bond-order (force field) predicts that CdZnTe2 (P3m1) (+1.5% uniaxial strain along [11-20], other dimensions held) (remark: without LO-TO splitting) has a highest-frequency Γ mode without LO–TO splitting of 222 1/cm.
PBEsol gives wurtzite InSb (P63mc) (-0.5% biaxial strain in the (0001) plane) (remark: without LO-TO splitting) a highest-frequency Γ mode without LO–TO splitting of 177 1/cm. In the lab, unstrained InSb (F-43m) shows a highest zone-centre phonon of 184.8 cm⁻¹.
SevenNet-l3i5 (machine-learned potential) predicts that Si (remark: without LO-TO splitting) has a highest-frequency Γ mode without LO–TO splitting of 428 1/cm. As measured, it has a highest zone-centre phonon of 520 cm⁻¹ (diamond cubic, single crystal, micro-Raman).
PBE predicts that cubic SiCu3 (#221) (same cell size and shape as PtCu3) (remark: without LO-TO splitting) has a highest-frequency Γ mode without LO–TO splitting of 216 1/cm.
PBEsol predicts that SiC2 (P-3m1) (-1% biaxial strain in the (0001) plane) (remark: without LO-TO splitting) has a highest-frequency Γ mode without LO–TO splitting of 1185 1/cm.
SevenNet-0 (machine-learned potential) predicts that rhombohedral InAlO3 (#160) (remark: without LO-TO splitting) has a highest-frequency Γ mode without LO–TO splitting of 638 1/cm.
PET-OMat-S (machine-learned potential) predicts that rhombohedral MnCo3 (#166) (remark: without LO-TO splitting) has a highest-frequency Γ mode without LO–TO splitting of 292 1/cm.
PBE+D4 predicts that c-BN (ε_[111] = -3%, uniaxial) (remark: without LO-TO splitting) has a highest-frequency Γ mode without LO–TO splitting of 1135 1/cm. Experimentally, unstrained BN (zinc blende (cubic), F-43m) has a highest zone-centre phonon of 1056 cm⁻¹ (Raman scattering).
r2SCAN gives diamond (C) (remark: without LO-TO splitting) a highest-frequency Γ mode without LO–TO splitting of 1323 1/cm. Measurements on it find a highest zone-centre phonon of 1332 cm⁻¹ (diamond, single crystal, Raman).
PET-MAD-S 1.6+D3(BJ) (machine-learned potential) gives a 2D sheet of AlGa5Se6 (strained +1.5% along both in-plane axes) (remark: without LO-TO splitting) a highest-frequency Γ mode without LO–TO splitting of 383 1/cm.
PET-MAD-S 1.6+D3(BJ) (machine-learned potential) gives a 2D sheet of GaTe (uniaxial strain of +1% in the sheet plane, transverse to the shortest primitive vector) (remark: without LO-TO splitting) a highest-frequency Γ mode without LO–TO splitting of 291 1/cm.
PBE predicts that LaLuSe3 (P21/m) (remark: without LO-TO splitting) has a highest-frequency Γ mode without LO–TO splitting of 196 1/cm.
r2SCAN predicts that HfAu2 (I4/mmm) (remark: without LO-TO splitting) has a highest-frequency Γ mode without LO–TO splitting of 145 1/cm.
SevenNet-0 (machine-learned potential) predicts that monoclinic IrPt2PdSi4 (#6) (remark: without LO-TO splitting) has a highest-frequency Γ mode without LO–TO splitting of 339 1/cm.
PBE+D3(BJ) predicts that tetragonal Bi2O2Se (#139) (remark: without LO-TO splitting) has a highest-frequency Γ mode without LO–TO splitting of 442 1/cm.
r2SCAN gives TiO2-II (Pbcn) (-1.5% uniaxial strain along [001]) (remark: without LO-TO splitting) a highest-frequency Γ mode without LO–TO splitting of 826 1/cm. In experiments on unstrained TiO2 (rutile, P42/mnm), the highest zone-centre phonon is 24.78 THz (B2g mode, Raman scattering).
PET-MAD-S 1.6 (machine-learned potential) predicts that trigonal PTaC2 (#156) (remark: doubtful: it relaxed to a cell whose proportions differ from the given one's by over 8%; without LO-TO splitting) has a highest-frequency Γ mode without LO–TO splitting of 763 1/cm.
PET-OMat-S (machine-learned potential) predicts that orthorhombic GeSi2 (#74) (P = 6 GPa) (remark: without LO-TO splitting) has a highest-frequency Γ mode without LO–TO splitting of 526 1/cm.
PET-OMAD-S (machine-learned potential) gives hexagonal TaN (#194) (same cell size and shape as MoN) (remark: without LO-TO splitting) a highest-frequency Γ mode without LO–TO splitting of 687 1/cm.
PBEsol predicts that rock-salt SnSe (Fm-3m) (remark: without LO-TO splitting) has a highest-frequency Γ mode without LO–TO splitting of 39 1/cm.
GFN1-xTB (tight binding) predicts that SnSi3 (P-4m2) (remark: without LO-TO splitting) has a highest-frequency Γ mode without LO–TO splitting of 455 1/cm.
vdW-DF-C09 predicts that CdCl2-type NiCl2 (remark: without LO-TO splitting) has a highest-frequency Γ mode without LO–TO splitting of 275 1/cm.
PBEsol predicts that trigonal Y3ScIn4B4N12 (#156) (remark: without LO-TO splitting) has a highest-frequency Γ mode without LO–TO splitting of 1088 1/cm.
PET-OMat-S (machine-learned potential) predicts that monoclinic GeSi3 (#12) (P = 2 GPa) (remark: without LO-TO splitting) has a highest-frequency Γ mode without LO–TO splitting of 506 1/cm. Experiment gives Si0.75Ge0.25 (diamond-type random alloy, Fd-3m) a highest zone-centre phonon of 502 cm⁻¹ (film, 300 K, Raman scattering).
PET-OMat-S (machine-learned potential) gives monoclinic SnGeTe2 (#6) (remark: without LO-TO splitting) a highest-frequency Γ mode without LO–TO splitting of 141 1/cm.
PET-OMat-S (machine-learned potential) gives orthorhombic Hf3Co4Ni2Si6 (#69) (remark: without LO-TO splitting) a highest-frequency Γ mode without LO–TO splitting of 509 1/cm.
PBE gives a 2D sheet of CdI2 (remark: without LO-TO splitting) a highest-frequency Γ mode without LO–TO splitting of 152 1/cm.
r2SCAN predicts that tetragonal InAlPSb (#115) (same cell size and shape as InAlAsSb) (remark: without LO-TO splitting) has a highest-frequency Γ mode without LO–TO splitting of 361 1/cm.
MACE-MPA-0 (machine-learned potential) gives LiCaLaHf3O9 (P3m1) (remark: without LO-TO splitting) a highest-frequency Γ mode without LO–TO splitting of 825 1/cm.
MACE-MPA-0+D3(BJ) (machine-learned potential) gives trigonal Cd3Se2Te (#156) (biaxially strained by +3% in the (0001) plane) (remark: without LO-TO splitting) a highest-frequency Γ mode without LO–TO splitting of 178 1/cm.
MACE-MPA-0 (machine-learned potential) predicts that monoclinic HfNb2TiC4 (#12) (remark: without LO-TO splitting) has a highest-frequency Γ mode without LO–TO splitting of 694 1/cm.
PBEsol predicts that cubic LiRhIn2 (#225) (remark: without LO-TO splitting) has a highest-frequency Γ mode without LO–TO splitting of 341 1/cm.